First-principles data

| Formula | Symmetry | System | Functional | Remark | Result | expt. |
|---|---|---|---|---|---|---|
| ordered PbS$_{0.5}$Se$_{0.5}$ | R3m, no. 160 | (11$\bar{2}$0) surface, 4.2 Å thick film | DFT (LDA) | - | ionization potential 5.00 eV | - |
| ordered W$_{0.5}$Mo$_{0.5}$S$_{2}$ | Pmmn, no. 59 | atomically thin sheet, 2-layer | DFT (LDA) | - | calculated band gap 1.20 eV | W0.5Mo0.5S2 (alloy, P63/mmc): optical gap 1.87 eV (1 layer, reflectance contrast at room temperature) |
| CrNa$_{2}$O$_{4}$ | Cmcm, no. 63 | point defect N$_{\mathrm{O}}$ (3-fold site), 12.5% N-doped | DFT (r2SCAN) | - | lattice constant a 5.813 Å; lattice constant b 9.208 Å; lattice constant c 7.175 Å; mean distance from the doped site to its nearest neighbour 1.690 Å | - |
| HfO2 | P42/nmc | - | DFT-PBE | - | formation energy -3.41 eV per atom | HfO2 (monoclinic, P21/c): formation enthalpy -1145 kJ/mol |
| 3R-NbSe$_{2}$ | - | atomically thin sheet, 4-layer | DFT-PBE | - | work function 5.57 eV | NbSe2 (P63/mmc): work function 5.9 eV |
| GeSb2STe3 | R3m | - | hybrid DFT (HSE06) | doubtful: the step to a band edge, which was taken from another method's bands, may not hold here | calculated smallest direct gap 0.532 eV | - |
| AuGaZn | P31m, no. 157 | point defect In$_{\mathrm{Au}}$ (next to 6 Ga and 3 Zn), site fraction 1/9 | DFT-PBEsol | - | density of states within about 0.4 eV of the Fermi level 0.315 states/eV per atom | - |
| AgAl$_{4}$Co | R$\bar{3}$m, no. 166 | - | SevenNet-l3i5 (machine-learned potential) | without LO-TO splitting | highest zone-center phonon frequency 397 cm⁻¹ | - |
| AgLi$_{3}$ | Fm$\bar{3}$m, no. 225 | - | DFT-PBEsol | doubtful: the cell and its end members may not have kept one structure | energy of mixing from Li and Ag in the Im-3m structure -132.4 meV/atom | - |
| Zr2S3Se | P3m1 | - | DFT (r2SCAN) | - | density of states within about 0.4 eV of the Fermi level 0.160 states/eV per atom | - |
| BiSbSe$_{2}$Te | R3m, no. 160 | - | PET-OMAD-S+D3(BJ) (machine-learned potential) | - | elastic constant C44 40.83 GPa | - |
| B$_{12}$Zr | Fm$\bar{3}$m, no. 225 | (001) surface, 3.7 Å thick film | PET-OMAD-S (machine-learned potential) | - | surface energy 3.58 J/m² | - |
| ordered Cd$_{0.5}$Hg$_{0.5}$S$_{0.5}$Se$_{0.5}$ | R3m, no. 160 | (11$\bar{2}$0) surface, 6.4 Å thick film | MACE-MPA-0+D3(BJ) (machine-learned potential) | - | surface energy 0.41 J/m² | - |
| ordered Ga$_{0.5}$Al$_{0.5}$Te | P3m1, no. 156 | - | PBE+D3(BJ) | without LO-TO splitting | highest zone-center phonon frequency 389 cm⁻¹ | - |
| In$_{2}$P$_{2}$Sr | P6$_{3}$/mmc, no. 194 | (11$\bar{2}$0) surface, 6.1 Å thick film | DFT-PBEsol | - | surface energy 0.88 J/m² | - |
| ordered Ga$_{0.5}$Al$_{0.5}$P$_{0.625}$As$_{0.375}$ | Cm, no. 8 | - | DFT-PBE | - | calculated widest gap near the Fermi level 1.317 eV; calculated gap between filled and empty levels 1.317 eV | - |
| Al$_{2}$As$_{2}$GaP | Pm, no. 6 | point defect H$_{\mathrm{i}}^{0}$, 24 atoms per supercell | DFT-PBE | - | calculated widest gap near the Fermi level 0.924 eV; calculated gap between filled and empty levels 0.000 eV | - |
| ordered Hf$_{0.4}$Zr$_{0.4}$Ti$_{0.2}$N | Immm, no. 71 | - | DFT-PBEsol | - | formation energy -1.90 eV per atom | - |
| AlNbRu$_{2}$ | Fm$\bar{3}$m, no. 225 | (110) surface, 6.6 Å thick film | DFT-PBEsol | - | work function 4.62 eV | - |
| Mg3Cd5S8 | Pm | - | DFT (r2SCAN) | doubtful: it includes the strain energy of another functional's geometry | formation energy -1.10 eV per atom | - |
| hcp Co | P63/mmc | (10-10) surface, 6.5 Å film | DFT-PBE | - | mean distance to the nearest neighbour 2.431 Å; distance between the film's outermost nuclei 4.864 Å; shortest distance between two atoms 2.424 Å | - |
| B2 BrRb | - | (110) surface, 14.4 Å thick film | DFT-PBEsol | - | ionization potential 5.26 eV | - |
| SnGe | Pm | - | DFT-PBEsol | - | lattice constant a 6.110 Å; lattice constant b 4.308 Å; lattice constant c 8.659 Å; β of the conventional cell 90.10 ° | - |
| Zn4Zr2SiGeN8 | P1 | - | DFT (r2SCAN) | doubtful | hole mass (harmonic mean over directions) 2.884 m_e | - |